Simulation summary

rhombohedral ordered Hg0.5Zn0.5Te in No. 160, +1% biaxial strain in the (11-20) plane
functional: PBEsol
lattice constant c: 44.18 Å
density: 6.850 g/cm³
mean distance to the nearest neighbour: 2.707 Å
shortest distance from Hg to its first shell of neighbours: 2.792 Å
longest distance from Hg to its first shell of neighbours: 2.815 Å
strain normal to the (11-20) plane: -0.850 %

wurtzite CuI in P63mc
functional: PBE
volume: 28.1 Å³/atom
experiment: volume 28.51 Å³/atom (diffraction)

B2NP in P-6m2
functional: rVV10
elastic constant C44: 6.75 GPa
Poisson's ratio (Hill average): 0.309

zinc-blende aluminum monophosphide, +0.75% uniaxial strain along [001]
functional: BLYP+D3(BJ)
energy relative to the unstrained cell: 0.321 meV/atom
uniaxial stress, positive in tension: 0.674 GPa

orthorhombic CuFePO4 in No. 62
functional: PBE+U
lattice constant a: 12.83 Å
lattice constant b: 6.223 Å
lattice constant c: 4.842 Å

tetragonal Au2PdIn in No. 123, -2% biaxial strain in the (001) plane
functional: PBEsol
lowest optical phonon at the zone centre (negative if imaginary): 69.37 cm⁻¹

TaNbMo2Ni12 in Pmm2, -0.75% biaxial strain in the (001) plane
functional: LDA
lattice constant a: 4.925 Å
lattice constant b: 8.251 Å
lattice constant c: 4.437 Å
density: 10.78 g/cm³
mean distance to the nearest neighbour: 2.440 Å
shortest distance from Ta to its first shell of neighbours: 2.463 Å

trigonal SnSi2CGe2 in No. 156, at 2 GPa
functional: rev-vdW-DF2
change in volume: -2.752 %

Cd2Hg2SSeTe2 in Pmm2
functional: PBE
calculated band gap: 0.00 eV

cubic KSrWNbO6 in No. 216
functional: TPSS
density of states within about 0.2 eV of the Fermi level: 0.234 states/eV per atom

tetragonal PbTi2SnO6 in No. 123
functional: LDA
hole mass (harmonic mean over directions): 0.387 m_e

trigonal WTaSe3Te in No. 156, -0.8% uniaxial strain along [11-20]
functional: TPSS
density of states within about 0.2 eV of the Fermi level: 0.673 states/eV per atom

Zn6O4SeS in P-3m1
functional: PBEsol
formation energy: -0.90 eV/atom

trigonal GaAlNP in No. 156
functional: PET-OMat-S (machine-learned potential)
remark: without LO-TO splitting
highest zone-center phonon frequency: 644 cm-1

trigonal ordered Sc0.5Al0.5BN2 in No. 156
functional: LDA
mean electron effective mass: 0.46 m_e

2H-carborundum, -3% uniaxial strain along [1-100], other dimensions held
functional: LDA
energy relative to the unstrained cell: 15.55 meV/atom
uniaxial stress, positive in tension: -16.46 GPa